Q: What does r²SCAN give for Hf₂N₂Se (space group P6₃/mmc, #194) (remark: without LO-TO splitting)?
A: The highest phonon wavenumber at q = 0 (without LO–TO splitting) is 652 cm^-1.

Q: What does PBEsol give for Al4SnSb (space group P4/mmm) (remark: without LO-TO splitting)?
A: The highest phonon wavenumber at q = 0 (without LO–TO splitting) is 278 cm^-1.

Q: What does PBEsol give for BaPbS₂ (space group R3̄m, #166)?
A: The average ε∞ is 7.651, the long-wavelength index of refraction (isotropic average) is 2.766 and the signed birefringence (nε − nω) is -0.178.

Q: What does HSE06 give for TaNb₆Pd (space group I4/mmm, #139)?
A: The formation enthalpy is -0.08 eV atom⁻¹.

Task: estimate the r²SCAN result for CaPtCuSi2 (space group I-4m2) (remark: without LO-TO splitting).
Answer: highest phonon wavenumber at q = 0 (without LO–TO splitting) 401 cm^-1

Q: What does r²SCAN give for thortveitite-type indium germanate (+1.5% biaxial strain in the (001) plane)?
A: The atomic volume is 13.2 Å³ per atom.
In experiments on unstrained In2Ge2O7 (C2/m), the volume is 12.54 Å³/atom (diffraction).

Task: estimate the PBEsol result for TaMn₄Ru (space group F4̄3m, #216) (+1% biaxial strain in the (111) plane).
Answer: calculated energy gap 0.00 eV

Task: estimate the mBJ result for 8H-silicon carbide (+3% uniaxial strain along [0001]).
Answer: calculated energy gap 2.61 eV
Experimentally, unstrained SiC (8-layer polytype, P63mc) has a band gap of 2.8 eV (optical).

Task: estimate the r2SCAN+D3(BJ) result for InH3 (space group Immm).
Answer: atomic volume 11.6 Å³ per atom

Q: What does PBEsol give for Cd3S2Se (space group R3m) (remark: doubtful)?
A: The low-frequency dielectric constant is 10.3.

Q: What does revPBE0 give for Ga₂Al₃N₅ (space group R3m, #160) (at 4 GPa)?
A: The calculated energy gap is 5.09 eV.
When Ga2Al3N5 (alloy, P63mc) is measured, the band gap is 5.0 eV (film, 10 K, band-edge photoluminescence peak).

Task: estimate the HSE06 result for SrCa₂SnO (space group P4/mmm, #123).
Answer: isotropic shear modulus μ (Hill approximation) 45.33 GPa, Young's modulus (Voigt–Reuss–Hill average) 106.4 GPa, elastic constant C11 101.8 GPa, elastic constant C12 36.22 GPa, elastic constant C13 23.78 GPa and elastic constant C33 118.2 GPa

Q: What does r²SCAN give for Rh₃In (space group Pm3̄m, #221) (on the lattice of Pt3In) (remark: without LO-TO splitting)?
A: The highest phonon wavenumber at q = 0 (without LO–TO splitting) is 180 cm^-1.

Task: estimate the HSE06 result for Ba₄Li₃AgP₄ (space group Imm2, #44).
Answer: formation enthalpy -1.00 eV atom⁻¹

Q: What does N12 give for IrPtCuAl (space group F4̄3m, #216)?
A: The lowest q = 0 optical phonon frequency ν_opt (minus sign if imaginary) is 130.9 cm^-1.

Q: What does PBEsol+D3(BJ)-ATM give for MgTe (space group F-43m) (+2% uniaxial strain along [001])?
A: The lowest q = 0 optical phonon frequency ν_opt (minus sign if imaginary) is 247.1 cm^-1, the average ε∞ is 5.620, the long-wavelength index of refraction (isotropic average) is 2.371 and the signed birefringence (nε − nω) is 0.010.